According to PBE+D3(BJ), TiSnS4 (P-3m1) (+2.4% biaxial strain in the (0001) plane, other dimensions held) (remark: without LO-TO splitting) has a highest phonon wavenumber at q = 0 (without LO–TO splitting) of 355 1/cm. According to PBEsol, nickeline (NiAs) (remark: without LO-TO splitting) has a highest phonon wavenumber at q = 0 (without LO–TO splitting) of 297 1/cm. According to PBEsol, BaTiO2S (P4/mmm) (remark: without LO-TO splitting) has a highest phonon wavenumber at q = 0 (without LO–TO splitting) of 374 1/cm. According to SevenNet-0+D3(BJ) (machine-learned potential), ZrTiS4 (zirconium titanium sulfide) (P-3m1) (biaxially strained by +2% in the (0001) plane) (remark: without LO-TO splitting) has a highest phonon wavenumber at q = 0 (without LO–TO splitting) of 330 1/cm. At the PBE level, SiWO5 (I4mm) (remark: without LO-TO splitting) shows a highest phonon wavenumber at q = 0 (without LO–TO splitting) of 1062 1/cm. According to PET-OMAD-S (machine-learned potential), InYAs2N4 (P-4m2) (remark: without LO-TO splitting) has a highest phonon wavenumber at q = 0 (without LO–TO splitting) of 581 1/cm. At the MACE-MPA-0+D3(BJ) (machine-learned potential) level, Al4SbAs3 (P-43m) (biaxially strained by +0.75% in the (001) plane) (remark: without LO-TO splitting) shows a highest phonon wavenumber at q = 0 (without LO–TO splitting) of 337 1/cm. According to PET-OMat-S+D3(BJ) (machine-learned potential), chalcopyrite CuInSe2 (I-42d) (-1.5% biaxial strain in the (001) plane) (remark: without LO-TO splitting) has a highest phonon wavenumber at q = 0 (without LO–TO splitting) of 218 1/cm. When unstrained CuInSe2 (I-42d) is measured, the highest zone-centre phonon is 212 cm⁻¹ (unpolarised far-infrared reflectivity). According to PBE, TiGeO4 (Cmmm) (remark: without LO-TO splitting) has a highest phonon wavenumber at q = 0 (without LO–TO splitting) of 772 1/cm. At the PET-MAD-S 1.6 (machine-learned potential) level, Y2In5N7 (yttrium indium nitride) (R-3m) (remark: without LO-TO splitting) shows a highest phonon wavenumber at q = 0 (without LO–TO splitting) of 579 1/cm. According to LDA, zinc-blende InP (F-43m) (+2% biaxial strain in the (001) plane) (remark: without LO-TO splitting) has a highest phonon wavenumber at q = 0 (without LO–TO splitting) of 302 1/cm. As measured, InP (F-43m) has a highest zone-centre phonon of 304 cm⁻¹ (at room temperature, by Raman scattering, on a single crystal). At the PBEsol level, Sc3InAl2N6 (Cm) (-1.5% biaxial strain in the (001) plane) (remark: without LO-TO splitting) shows a highest phonon wavenumber at q = 0 (without LO–TO splitting) of 721 1/cm.